Simulation summary

- MgSb2F8 (C2/m), sheet, 2 layers: N12-SX theoretical lowest direct bandgap 6.474 eV
- tetragonal VTi2CN2 (I4mm), phosphorus at the carbon position, 1 in 5: r2SCAN DOS near EF (about ±0.4 eV) 0.505 states/eV per atom
- monoclinic Bi3AsSe2 (C2/c): r2SCAN length of lattice vector a 7.045 Å, lattice parameter b 13.93 Å, c-axis length 7.427 Å, density 8.557 g/cm³, mean nearest-neighbour distance 2.983 Å, conventional unit-cell parameter β 113.7 degrees
- monoclinic strontium yttrium tantalate (P2_1/c), (010) surface, 8.8 Å film: HSE06 theoretical lowest direct bandgap 4.855 eV [observed: bulk Sr2YTaO6 (P21/c): optical gap = 4.7 eV (at room temperature, from the onset of optical absorption)]
- ZnMgSr, (001)-cut slab, about 8 Å thick (on the ordered crystal's own axes), with Ba for the outermost Sr: vdW-DF-cx DOS near EF (about ±0.2 eV) 0.654 states/eV per atom
- tetragonal Ga2Co4Mn2C (I4/mmm), (101) surface, 16.8 Å film: r2SCAN DOS near EF (about ±0.2 eV) 0.236 states/eV per atom, spin polarization near EF 53.95 %, highest spin magnetic moment among all atomic sites 3.469 μB
- SrCu2Al3 (P6/mmm): HSE06 theoretical band gap 0.0 eV
- triclinic Al2Fe3Si3 (P-1), carbon at the silicon position (6-fold site), 1 in 12: r2SCAN length of lattice vector a 4.567 Å, lattice parameter b 6.260 Å, c-axis length 7.333 Å, lattice volume change on a per-atom basis -0.906 %